{"formula": "B2 AlFe", "case": "biaxial ε∥ = +0.8%, (111) plane", "xc": "SevenNet-l3i5 (machine-learned potential)", "mean atomic volume [Å³ per atom]": 12, "measured": "unstrained AlFe (Pm-3m): volume = 12.32 Å³/atom (diffraction)"}